DFT results

HgS4Sc2 [P-42m], at the lattice parameters of HgGa2S4; HSEsol; theoretical smallest valence-to-conduction band gap at the same k-point: 2.192 eV
Ge3O8Si [Immm], -3% (001) biaxial strain; HSE06@PBE; theoretical smallest valence-to-conduction band gap at the same k-point: 4.597 eV
MgO2Zn [P3m1], (0001) plane strained biaxially by +1.5%, remaining dimensions unchanged; HSE06@PBE; theoretical smallest valence-to-conduction band gap at the same k-point: 3.489 eV [experimental value: MgO2Zn (alloy, P63mc): band gap 4.5 eV (film)]
AlN2Sc [P3m1], at the lattice parameters of InAlN2; DFT (PBEsol); theoretical smallest valence-to-conduction band gap at the same k-point: 2.849 eV
AsB3PSb [P3m1]; GW (G₀W₀@LDA); theoretical smallest valence-to-conduction band gap at the same k-point: 2.038 eV
Al2Ga3N5 [R3m], -0.75% (0001) biaxial strain; HSE06 hybrid DFT; theoretical smallest valence-to-conduction band gap at the same k-point: 3.696 eV [experimental value: Al0.4Ga0.6N (alloy, wurtzite, P63mc): band gap 4.22 eV (film, 295 K, optical transmission)]
B2NP [P3m1], +2% biaxial strain in the (11-20) plane; HSE06@PBE; theoretical smallest valence-to-conduction band gap at the same k-point: 1.442 eV
Pb4SSe2Te [C2/m], +2% uniaxial deformation along [010]; HSE06 hybrid DFT; theoretical smallest valence-to-conduction band gap at the same k-point: 0.823 eV
Ge2Sb2S5 [Cm]; DFT (PBEsol) (remark: doubtful: the gap is so narrow that the bands may be crossed or inverted); theoretical smallest valence-to-conduction band gap at the same k-point: 0.179 eV
HfSe4Zr [Pc]; HSE06@PBE; theoretical smallest valence-to-conduction band gap at the same k-point: 1.932 eV
GaP [R-3m]; r2SCAN meta-GGA; theoretical smallest valence-to-conduction band gap at the same k-point: 1.571 eV [experimental value: GaP (F-43m): smallest direct gap 2.78 eV (298 K, at zone centre)]
AlBN2 [Pmc21], +2% uniaxial strain along [100]; r2SCAN meta-GGA; theoretical smallest valence-to-conduction band gap at the same k-point: 5.049 eV
GeN4Si2 [I-42d]; GFN1-xTB (tight binding); theoretical smallest valence-to-conduction band gap at the same k-point: 3.681 eV
HfSSe [P63mc]; HSE06@PBE; theoretical smallest valence-to-conduction band gap at the same k-point: 2.516 eV
BaOSeSr [P4/mmm], external pressure of 4 GPa; DFT-LDA; theoretical smallest valence-to-conduction band gap at the same k-point: 1.629 eV
InGa3Al2As6 [P3m1]; HSE06@PBE; theoretical smallest valence-to-conduction band gap at the same k-point: 0.982 eV